{"compound": "spinel MgRh2O4", "method": "DD-r²SCANH with spin-orbit coupling", "computed band gap [eV]": 3.3}
{"compound": "NaLiInBi", "space_group": "P4/nmm", "method": "DFT-HSE06", "computed band gap [eV]": 0.0}
{"compound": "Ga3AlN4", "space_group": "No. 186", "method": "DFT-HSE06", "computed band gap [eV]": 3.8, "measured": "Al0.25Ga0.75N (alloy, amorphous): optical gap = 4.1 eV (film, from transmission cutoff near 300 nm, UV-visible transmission)"}
{"compound": "CuW2N3", "space_group": "No. 164", "method": "DFT-HSE06", "remark": "without spin-orbit coupling", "computed band gap [eV]": 0.1}
{"compound": "La2Ag2NiO4", "space_group": "No. 123", "method": "DFT-r2SCAN", "computed band gap [eV]": 0.0}
{"compound": "Zn3H2Br4", "space_group": "No. 43", "method": "DFT-HSE06", "computed band gap [eV]": 4.9}
{"compound": "Ge4Si5O18", "space_group": "No. 5", "method": "G0W0 with spin-orbit coupling", "computed band gap [eV]": 7.7}
{"compound": "9R Li", "space_group": "R-3m", "method": "DFT-r2SCAN", "computed band gap [eV]": 0.0, "measured": "band gap = 0 eV (a metal, no gap)"}
{"compound": "K(BF4)Xe2", "space_group": "No. 82", "method": "r²SCAN+rVV10", "computed band gap [eV]": 7.1}
{"compound": "LiAg3Sc4S8", "space_group": "No. 166", "method": "DFT-HSE06", "computed band gap [eV]": 2.2}
{"compound": "copper aluminum sulfide", "space_group": "No. 33", "method": "DFT-HSE06", "computed band gap [eV]": 3.3, "measured": "CuAlS2 (chalcopyrite, I-42d): band gap = 3.49 eV (300 K, direct, electroreflectance)"}
{"compound": "orthorhombic distrontium silicide", "method": "DFT-HSE06", "computed band gap [eV]": 0.8}
{"compound": "HfW2Be2C4", "space_group": "P-3m1", "method": "DFT-HSE06", "computed band gap [eV]": 0.0}
{"compound": "Ba4As2Se", "space_group": "No. 122", "method": "DFT-HSE06", "computed band gap [eV]": 1.8}
{"compound": "Tl4Te2SeS", "space_group": "No. 26", "method": "r²SCAN+rVV10", "computed band gap [eV]": 0.1}
{"compound": "MnFe2TcO6", "space_group": "No. 146", "method": "r²SCAN+U", "computed band gap [eV]": 1.2}
{"compound": "Cs2PdC2", "space_group": "No. 164", "method": "DFT-HSE06", "computed band gap [eV]": 2.6}
{"compound": "CsMg6Al5Te14", "space_group": "No. 1", "method": "r²SCANh", "computed band gap [eV]": 3.2}
{"compound": "AgZn2InS4", "space_group": "No. 121", "method": "TASK", "computed band gap [eV]": 2.4, "measured": "Ag0.5In0.5ZnS2 (alloy): optical gap = 1.95 eV (solid solution of ZnS and AgInS2)"}
{"compound": "Si2TeS3", "space_group": "No. 17", "method": "DFT-HSE06", "computed band gap [eV]": 2.3}
{"compound": "mercury(II) iodide", "space_group": "No. 64", "method": "HSE06+D3", "computed band gap [eV]": 2.4, "measured": "HgI2 (red, P42/nmc): band gap = 2.2 eV (approximate value)"}
{"compound": "Be2SeS", "space_group": "P-4m2", "method": "DFT-HSE06", "computed band gap [eV]": 3.4}
{"compound": "Hg2TeI2", "space_group": "No. 198", "method": "DFT-HSE06", "computed band gap [eV]": 2.5}
{"compound": "LaBiTc2O10", "space_group": "No. 7", "method": "r²SCANh", "computed band gap [eV]": 3.1}
{"compound": "Mn2Ni8Ga3Al2Si", "space_group": "No. 166", "method": "DFT-r2SCAN", "computed band gap [eV]": 0.0}
{"compound": "AlSiTe", "space_group": "R-3m", "method": "optB86b-vdW", "computed band gap [eV]": 0.9}
{"compound": "α-tin monotelluride", "method": "DFT-HSE06", "computed band gap [eV]": 0.3, "measured": "SnTe (NaCl type, Fm-3m): band gap = 0.18 eV (300 K)"}
{"compound": "nitrosyl hexafluorophosphate", "space_group": "No. 160", "method": "DFT-HSE06", "computed band gap [eV]": 4.1}
{"compound": "In2SiTe", "space_group": "No. 122", "method": "DFT-HSE06", "computed band gap [eV]": 1.0}
{"compound": "arsenic(III) telluride", "space_group": "No. 62", "method": "HSE06+D3", "computed band gap [eV]": 0.5, "measured": "As2Te3 (C2/m): band gap = 1.0 eV (298 K)"}
{"compound": "FeRuSi4", "space_group": "No. 64", "method": "DD-r²SCANH with spin-orbit coupling", "computed band gap [eV]": 0.8}
{"compound": "RbNaHgSnTe4", "space_group": "No. 5", "method": "DFT-r2SCAN", "computed band gap [eV]": 1.3}